Simulation summary

HSE06@PBE gives HfGe2Si3N8 (C2) a calculated smallest direct gap of 3.365 eV.

HSE06@PBE predicts that AgNbO3 (Cmcm) (+1% uniaxial strain along [001], other dimensions held) has a calculated smallest direct gap of 2.909 eV. As measured, unstrained AgNbO3 (Pbcm) has a band gap of 2.8 eV (polycrystal, UV-vis absorption).

PW91 gives ordered PbZr0.5Ti0.5O3 (R3m) a calculated smallest direct gap of 2.789 eV.

HSE06@PBE predicts that Zn5CdS3Se3 (P3m1) has a calculated smallest direct gap of 2.106 eV.